At the r2SCAN+rVV10 level, SrC<sub>3</sub> (R-3m, rhombohedral) shows a volume per atom of 18 Å3/atom. According to DFT-r2SCAN, Al<sub>2</sub>Au<sub>2</sub>Zr (C2/m, monoclinic) has a volume per atom of 17 Å3/atom. According to DFT-r2SCAN, ordered Ba<sub>0.5</sub>Ca<sub>0.5</sub>Ga<sub>2</sub>O<sub>4</sub> (Imm2, orthorhombic) has a volume per atom of 14 Å3/atom. In the lab, Ba0.5Ca0.5Ga2O4 (Imm2) shows a volume of 14.01 Å³/atom (293 K, diffraction). At the DFT-r2SCAN level, Mg<sub>3</sub>La<sub>2</sub>N<sub>4</sub> (P2<sub>1</sub>/m, monoclinic) (non-spin-polarized) shows a volume per atom of 15 Å3/atom. According to DFT-r2SCAN, La<sub>3</sub>B<sub>2</sub> (Cmmm, orthorhombic) has a volume per atom of 25 Å3/atom. At the DFT-r2SCAN level, YMo2N3 (C2/m) shows a volume per atom of 12 Å3/atom. According to DFT-r2SCAN, Ti2CuBe3 (P63/mmc) has a volume per atom of 12 Å3/atom. At the DFT-r2SCAN level, TaCuBa<sub>2</sub>Te<sub>5</sub> (Cmcm, orthorhombic) shows a volume per atom of 37 Å3/atom. At the DFT-r2SCAN level, Ba2MnAlN3 (P-1) shows a volume per atom of 17 Å3/atom. At the DFT-r2SCAN level, Zn<sub>3</sub>AuNiY (R3m, rhombohedral) shows a volume per atom of 15 Å3/atom. At the DFT-r2SCAN level, Cu4Si3 (R-3m) shows a volume per atom of 14 Å3/atom. At the r2SCAN+rVV10 level, AgCu<sub>3</sub>PO<sub>2</sub> (P1, triclinic) shows a volume per atom of 13 Å3/atom. At the DFT-r2SCAN level, Ni2Pd3 (P4/mmm) shows a volume per atom of 13 Å3/atom. At the DFT-r2SCAN level, Co2SiO4 (I-42d) shows a volume per atom of 11 Å3/atom. Experimentally, Co2SiO4 (Pnma) has a volume of 10.51 Å³/atom (2 K, diffraction). According to DFT-r2SCAN, BaTi2PdAs4 (Pbcm) has a volume per atom of 22 Å3/atom. At the DFT-r2SCAN level, aragonite CaCO<sub>3</sub> (Pnma, orthorhombic) shows a volume per atom of 11 Å3/atom. When CaCO3 (Pnma) is measured, the volume is 11.35 Å³/atom (diffraction).